{"compound": "AlBN2", "space_group": "P-4m2", "system": "(110) plane strained biaxially by +1.5%", "method": "hybrid DFT (HSE06)", "calculated band gap [eV]": 4.4}
{"compound": "CuScS2", "space_group": "I-42d", "method": "GAM", "ε∞ (isotropic average)": 7.437, "mean long-wavelength refractive index": 2.727}
{"compound": "FePt2", "space_group": "Immm", "method": "hybrid DFT (HSE06)", "remark": "doubtful: it relaxed to a cell whose proportions differ from the given one's by over 8%", "electronic density of states near the Fermi level (within about 0.2 eV) [states/eV per atom]": 0.297, "degree of spin polarisation around EF [%]": -19.41, "maximum atom-resolved spin moment [μB]": 3.682}
{"compound": "CoGa2Se4", "space_group": "I-42m", "system": "+1.5% (001) biaxial strain, out-of-plane dimension fixed", "method": "HISS", "net spin moment [μ_B/atom]": 0.0}
{"compound": "monoclinic hafnium(IV) oxide", "method": "DFT (PBEsol)", "remark": "without LO-TO splitting", "highest phonon wavenumber at q = 0 (without LO–TO splitting) [cm-1]": 768, "experiment": "highest zone-centre phonon = 773 cm⁻¹ (Raman scattering)"}
{"compound": "CaCu2Te2", "space_group": "P-3m1", "method": "SevenNet-l3i5 (machine-learned potential)", "volume per atom [Å³/atom]": 24}
{"compound": "Ba2InAuAs2", "space_group": "P-6m2", "method": "DFT (r2SCAN)", "calculated band gap [eV]": 0.0}
{"compound": "VIr3", "space_group": "Pm-3m", "system": "-1.5% uniaxial strain along [001]", "method": "optB88-vdW", "remark": "without LO-TO splitting", "highest phonon wavenumber at q = 0 (without LO–TO splitting) [cm-1]": 184}
{"compound": "caesium bismuth bromide", "space_group": "P-3m1", "system": "(0001) plane strained biaxially by +3%", "method": "DFT (r2SCAN)", "calculated band gap [eV]": 2.8, "experiment": "unstrained Cs3Bi2Br9 (trigonal layered perovskite derivative, P-3m1): optical gap = 2.6 eV (powder, UV-vis diffuse reflectance)"}
{"compound": "ordered Cs0.5K0.5RbTe", "space_group": "P-3m1", "method": "vdW-DF", "remark": "without LO-TO splitting", "highest phonon wavenumber at q = 0 (without LO–TO splitting) [cm-1]": 108}
{"compound": "lanthanum orthotantalate", "space_group": "Cmc21", "system": "(100) plane strained biaxially by +3%", "method": "DFT (r2SCAN)", "volume per atom [Å³/atom]": 14, "experiment": "unstrained LaTaO4 (Cmc21): volume = 13.63 Å³/atom (diffraction)"}
{"compound": "hafnium germanate", "space_group": "Pmn21", "method": "hybrid DFT (HSE06)", "calculated direct band gap [eV]": 3.956}